InAl2GaO6 [R3]; MACE-MPA-0 (machine-learned potential); elastic Debye temperature θD: 647.8 K
MgCdZn2S4 [P3m1], (11-20) surface, 3.9 Å film; PBEsol; ionization potential: 6.3 eV
HfPtGe2 [Pmn2_1]; r2SCAN+rVV10 (remark: doubtful: it includes the strain energy of another functional's geometry); heat of formation: -0.5 eV atom⁻¹
HfNi2Si2 [I4/mmm], (100)-oriented surface, 3.7-Å-thick slab; PBEsol; mean nearest-neighbour (NN) spacing: 2.316 angstrom; geometric slab thickness excluding atomic radii: 2.393 angstrom; shortest interatomic distance d_min: 2.223 angstrom
Se3S [P3_1], I on the S site (I_S), 1-in-9 replacement; PBEsol; net spin magnetic moment per cell: 1 μB; highest spin moment of any atom: 0.254 μB
CaAg, (001)-oriented film, thickness: approx. 14 Å; PBEsol; E_vac − EF: 3.1 eV
WSSe, I on the S site (I_S) in a sheet, 1-in-12 replacement; PBE (remark: doubtful); E_vac − EF: 3.5 eV
PbCdSe2 [Pmn2_1], (100)-oriented surface, 6.1-Å-thick slab; HSE06@PBE; computed VBM–CBM gap: 1.3 eV
titanium dioxide, (100)-oriented film, thickness: approx. 9 Å; PBEsol; ionization potential: 7.7 eV
Si5C3 [Cm], (010)-oriented surface, 6.4-Å-thick slab; PBEsol; conduction band minimum below the vacuum level: 4.8 eV
FeCoNi [Imm2], (010)-oriented surface, 8.8-Å-thick slab; PBEsol; mean nearest-neighbour (NN) spacing: 2.431 angstrom; geometric slab thickness excluding atomic radii: 6.993 angstrom; shortest interatomic distance d_min: 2.416 angstrom
B3AlP2As2 [Cm]; PBEsol; volume per atom: 15 Å3/atom
Al5AsSb4 [R3m], (11-20)-oriented surface, 8.6-Å-thick slab; r2SCAN+D3(BJ); ionization potential: 5.2 eV
B2NAs [C2/m], (010)-oriented surface, 5.2-Å-thick slab; PBE; mean nearest-neighbour (NN) spacing: 1.574 angstrom; geometric slab thickness excluding atomic radii: 4.546 angstrom; shortest interatomic distance d_min: 1.359 angstrom
γ-cesium lead triiodide; PBE; volume per atom: 48 Å3/atom [expt.: volume 44.51 Å³/atom (295 K, diffraction)]
CsReN2F2 [C2/c]; revTPSS; computed VBM–CBM gap: 1.2 eV
ZrSnO4 [I4_1/amd], (001)-oriented surface, 3.4-Å-thick slab; LAK; conduction band minimum below the vacuum level: 5.6 eV
PAsO4 [Pnma], two-dimensional (2D) nanosheet, 1 monolayer; LDA; ionization potential: 9.0 eV
beta-tin Si [I41/amd], Sb substituting for Si, 1 in 48; SCAN (remark: doubtful: it includes the strain energy of another functional's geometry); substitution energy: 0.7 eV
Sr2SeS [P4/nmm]; HSE06; computed largest spacing between adjacent energy levels near the Fermi level: 3.136 eV; computed electronic gap between occupied and empty levels: 3.136 eV
CdMnTe2 [R3m], (11-20)-oriented surface, 6.9-Å-thick slab; vdW-DF2 (remark: not the ground state); conduction band minimum below the vacuum level: 4.6 eV
B2 CoFe, (110)-oriented surface, 10.0-Å-thick slab; PBE; E_vac − EF: 4.9 eV
Pb4CdTe5 [I4/m], (110)-oriented surface, 21.2-Å-thick slab; r2SCAN; conduction band minimum below the vacuum level: 4.0 eV
titanium monosilicide [Cmmm], (100)-oriented surface, 7.2-Å-thick slab; MACE-MPA-0 (machine-learned potential); surface formation energy: 1.8 J m⁻²
wurtzite cadmium sulphide [P6_3mc]; revTPSS; computed VBM–CBM gap: 1.4 eV [expt.: band gap 2.42 eV (wurtzite, at Γ)]
SrAg2Sn2 [I4/mmm], (100)-oriented surface, 9.2-Å-thick slab; LDA; mean nearest-neighbour (NN) spacing: 2.826 angstrom; geometric slab thickness excluding atomic radii: 7.717 angstrom; shortest interatomic distance d_min: 2.687 angstrom
Ta2NbN3 [Amm2], (010)-oriented surface, 5.9-Å-thick slab; r2SCAN; computed VBM–CBM gap: 0.0 eV
RbMo3Te3 [P6_3/m], (0001)-oriented surface, 4.6-Å-thick slab; PET-OMAD-S (machine-learned potential); surface formation energy: 0.8 J m⁻²
Pd2Ni3 [C2/m], (100)-oriented surface, 3.7-Å-thick slab; PBE; E_vac − EF: 4.9 eV
PdNiTe4 [C2/m]; PBEsol; density of states N(E) averaged over approximately EF ± 0.2 eV: 0.516 states/eV per atom
gallium(II) sulfide, two-dimensional (2D) nanosheet; PBE; computed VBM–CBM gap: 2.4 eV
V2NbC3 [P-3m1]; PBE; lattice parameter a: 3.032 angstrom; unit cell dimension c: 7.368 angstrom; calculated density: 6.534 g/cm³; mean nearest-neighbour (NN) spacing: 2.123 angstrom; mean interatomic distance between carbon and its 6 nearest neighbouring atoms: 2.139 angstrom